First-principles data

GGA-PBEsol run on As1 Rb1 Te2 in P4/mbm finished: volume per atom = 33.9 Å3/atom
SevenNet-l3i5 (machine-learned potential) run on Co6 Ta1 V1 in P-6m2 finished: volume per atom = 11.5 Å3/atom
LAK run on Al2 Cu1 Ir1 in P4/mmm, 2 GPa finished: volume per atom = 13.3 Å3/atom
PET-OMat-S (machine-learned potential) run on CoPd3Ni2Si3 in I-4m2, at 12 GPa finished: volume per atom = 13.6 Å3/atom
PBE+D3(BJ) run on Mg1 Sn3 in P63/mmc finished: volume per atom = 24.9 Å3/atom
PBE+D3(BJ) run on Mg2 O4 Si1 in I4/mmm finished: volume per atom = 9.1 Å3/atom; vs experimental value: Mg2 O4 Si1 (Pnma): volume 10.34 Å³/atom (diffraction)
GFN1-xTB (tight binding) run on Ge2Si in C2/m, at 2 GPa finished: volume per atom = 22.9 Å3/atom
GGA-PBEsol run on filled skutterudite LaRu4P12, under biaxial strain of -1% in the (001) plane finished: volume per atom = 15.1 Å3/atom
MACE-MPA-0 (machine-learned potential) run on Ba1 O3 Si1 in Amm2, under biaxial strain of -2% in the (001) plane finished: volume per atom = 13.6 Å3/atom
PBE+D3(BJ) run on Mo1 Re1 Se4 in P-6m2 finished: volume per atom = 19.4 Å3/atom
PET-MAD-S 1.6 (machine-learned potential) run on Mg2 Pb1 Sr1 in P4/mmm (remark: doubtful: it relaxed to a cell whose proportions differ from the given one's by over 8%) finished: volume per atom = 30.3 Å3/atom
SevenNet-l3i5 (machine-learned potential) run on In2 Pd1 Sn1 in P3m1 finished: volume per atom = 24.1 Å3/atom